Crystal & Space group & Method & Average volume per atom [Å³/atom] & lab value \\
\hline
ScTlGeBr6 & P312 & r²SCAN & 34.6 & - \\
tetragonal LiNa2PSe4 & I-4 & r²SCAN & 24.8 & - \\
Zr2ZnAl & Amm2 & r²SCAN & 19.3 & - \\
monoclinic Ir8RhTi3 & P2/m & r²SCAN & 14.2 & - \\
SnWMoSeS5 & Cm & rev-vdW-DF2 & 20.3 & - \\
Ni3AgAl4 & P4/mmm & r2SCAN+rVV10 & 12.7 & - \\
orthorhombic Ga3AlLi2Sc4 & Amm2 & HSE & 19.5 & - \\
hexagonal InAu6Sb & P-6m2 & MACE-MPA-0 (machine-learned potential) & 19.6 & - \\
tetragonal Cd2Na2AsP & P-4m2 & PET-MAD-S 1.6 (machine-learned potential) & 22.3 & - \\
MnAu6Ag2 & C2/m & HSE & 17.4 & - \\
tetragonal Au4Mo & I4/m & r²SCAN & 17.1 & - \\
Ba5SrO6 & C2/m & r²SCAN & 20.6 & - \\
Hg4Mg8Te7SSe4 & P3m1 & GGA-PBEsol & 30.6 & - \\
Hg6Cd2SeS3Te4 & Pm & r²SCAN & 31.0 & - \\
tetragonal LaTeSe2O & P4/nmm & SevenNet-0 (machine-learned potential) & 25.0 & - \\
trigonal Cu2CaSrAs2 & P-3m1 & GGA-PBEsol & 20.4 & - \\
AgInP2Se6 & P-31c & r2SCAN+D3(BJ) & 24.4 & volume = 24.26 Å³/atom (diffraction) \\
monoclinic WTa2Zr2C5 & C2/m & PET-MAD-S 1.6 (machine-learned potential) & 11.6 & - \\
monoclinic Ga8N2As3PSb2 & C2 & HSE & 20.1 & - \\
monoclinic Sn4CaO9 & C2 & GGA-PBEsol & 14.9 & - \\
trigonal Sc2O & P-3m1 & PET-MAD-S 1.6 (machine-learned potential) & 15.3 & - \\
monoclinic Sn2Sr4Sb3P & Cm & r²SCAN & 33.4 & - \\
monoclinic NbTiCN & C2/m & r²SCAN & 10.4 & - \\
orthorhombic NbIn2PO8 & Amm2 & GGA-PBEsol & 13.4 & - \\